First-principles data

Q: What does DFT-HSE06 give for a (001)-oriented surface of B1 PbTe (16.1-Å-thick slab)?
A: The computed band gap Eg is 1.2 eV.
In experiments on bulk PbTe (Fm-3m), the band gap is 0.31 eV (direct).

Task: estimate the DFT-PBEsol result for a neutral oxygen vacancy (VO) (site 5 of 8) in Ga₃AlGeO₈ (Cm) (26-atom simulation cell).
Answer: largest atomic shift in the host crystal 0.202 Å

Task: estimate the DFT-PBEsol result for L10 NiFe (P4/mmm).
Answer: N(E) within ~0.4 eV of EF 0.841 states/eV per atom, spin polarization P close to the Fermi level -19.72 % and maximum local spin moment 2.543 Bohr magnetons
Measurements on NiFe (alloy, Fm-3m) find an ordered moment of 2.6 μB (for Fe, neutron diffuse scattering).

Task: estimate the DFT (LDA) result for 3R-WS₂.
Answer: volume 17 Å^3/atom
As measured, it has a volume of 17.74 Å³/atom (diffraction).

Task: estimate the rigid-ion Morse (force field) result for a (100)-oriented surface of MgSiO₃ (C2/m) (15.5-Å-thick slab).
Answer: E_surf 1.2 J/m^2

Q: What does SevenNet-0 (machine-learned potential) give for a (110)-oriented surface of Li₂AgCd (F4̄3m) (4.6-Å-thick slab)?
A: The E_surf is 0.6 J/m^2.

Task: estimate the MACE-MPA-0 (machine-learned potential) result for a (100)-oriented surface of LuNi₂B₂C (I4/mmm) (6.9-Å-thick slab).
Answer: E_surf 2.0 J/m^2

Q: What does DFT (LDA) give for PtCu4 (R-3m)?
A: The computed band gap Eg is 0.0 eV.

Q: What does DFT-r2SCAN give for a (100)-oriented surface of Ag₂CuSn (Pmn2₁) (7.1-Å-thick slab)?
A: The N(E) within ~0.2 eV of EF is 0.308 states/eV per atom.

Q: What does DFT-PBEsol give for a (112̄0)-oriented surface of WC-type MoN (10.0-Å-thick slab)?
A: The E_surf is 2.2 J/m^2.

Task: estimate the PBE+D3(BJ) result for a sheet of InGaSe₂ (Cm) (2-layer slab).
Answer: cleavage energy Ecl 0.3 J/m^2

Q: What does DFT-PBE give for a (101̄0)-oriented surface of hexagonal Pd₂Si (17.0-Å-thick slab)?
A: The work function φ is 4.7 eV.
As measured, Pd2Si (P-62m) has a work function of 5.1 eV.

Task: estimate the MACE-MPA-0 (machine-learned potential) result for VFePd3Ni3 (P-4m2).
Answer: volume 13 Å^3/atom

Q: What does DFT-PBEsol give for Hf₂N₂O (I4/mmm)?
A: The volume is 17 Å^3/atom.

Q: What does DFT-PBE give for a (112̄0)-oriented surface of In₂Al₃AsSb₄ (R3m) (6.7-Å-thick slab)?
A: The mean nearest-neighbour (NN) spacing is 2.672 Å, the slab thickness between the outermost nuclei is 5.281 Å and the minimum distance between any two atoms is 2.495 Å.

Task: estimate the DFT-PBE result for the (110) surface of CsTlClI (P4mm) (10.6 Å film).
Answer: computed minimum direct energy gap 2.925 eV

Task: estimate the DFT-PBEsol result for a (0001)-oriented surface of D019 WCo₃ (P6₃/mmc) (8.1-Å-thick slab).
Answer: N(E) within ~0.2 eV of EF 0.965 states/eV per atom, spin polarization P close to the Fermi level -46.17 % and maximum local spin moment 0.610 Bohr magnetons

Q: What does r2SCAN+D3(BJ) give for Ga₂AlP₂Sb (I4̄m2)?
A: The computed minimum direct energy gap is 0.793 eV.

Q: What does DFT-PBE give for tantalum replacing hafnium (TaHf) (3-fold site) in Hf₈C₅ (R3̄m) (3.12% Ta doping) (remark: doubtful: the average over energy may be far from the value at the Fermi level itself, and can even change the other way)?
A: The N(E) within ~0.4 eV of EF is 0.373 states/eV per atom.

Task: estimate the PBE+D3(BJ) result for a sheet of In₂SeS (P3̄m1) (2-layer slab).
Answer: IP 6.0 eV

Task: estimate the PBE+D3(BJ) result for a sheet of tetragonal CuI (3-layer slab).
Answer: electron affinity (EA) 2.9 eV
Measurements on CuI (F-43m) find an electron affinity of 3 eV.

Q: What does DFT-PBE give for TaNbN₂ (P6̄m2)?
A: The compression modulus is 327 GPa.

Task: estimate the PBE+D3(BJ) result for MgBr2 (C2/m).
Answer: volume 26 Å^3/atom

Q: What does DFT-PBEsol give for a neutral Sb-on-As antisite (site 2 of 4) in Ga7PAs4Sb2 (Cm) (42-atom cell, from the pure elements)?
A: The ΔEf is 0.5 eV.

Q: What does DFT-PBEsol give for a (0001)-oriented surface of hcp Co (P6₃/mmc) (9.9-Å-thick slab)?
A: The E_surf is 2.5 J/m^2.
Experiment gives Co (β (HCP), P63/mmc) a mean surface energy of 2.1 J/m².

Task: estimate the MACE-MPA-0 (machine-learned potential) result for iodine replacing tellurium (ITe) (site 2 of 3) in W₂SeTe₃ (P3m1) (1 of 12 replaced) (remark: doubtful: it includes the strain energy of another functional's geometry).
Answer: substitutional energy 0.8 eV

Task: estimate the SevenNet-l3i5 (machine-learned potential) result for Ba₂MnSnO₆ (P3̄m1).
Answer: volume 16 Å^3/atom

Task: estimate the HSE06@PBE result for a (0001)-oriented surface of layered hexagonal AlN (14.6-Å-thick slab).
Answer: computed minimum direct energy gap 4.372 eV
Measurements on AlN (F-43m) find a smallest direct gap of 5.93 eV (film, spectroscopic ellipsometry).

Task: estimate the DFT-r2SCAN result for NbMo3S8 (Pmm2).
Answer: N(E) within ~0.4 eV of EF 0.227 states/eV per atom

Q: What does HSE06@PBE give for a (112̄0)-oriented surface of CdHgBeTe₃ (P3m1) (8.9-Å-thick slab)?
A: The computed band gap Eg is 1.9 eV.

Q: What does WC give for BiPd (P63/mmc)?
A: The N(E) within ~0.2 eV of EF is 0.485 states/eV per atom and the mean carrier speed at the Fermi energy is 8.601 10⁵ m/s.

Task: estimate the DFT-r2SCAN result for OsO₂ (P4₂/mnm).
Answer: lattice parameter a 4.484 Å and lattice parameter c 3.208 Å
Measurements on it find a = 4.51, c = 3.19 Å (tetragonal).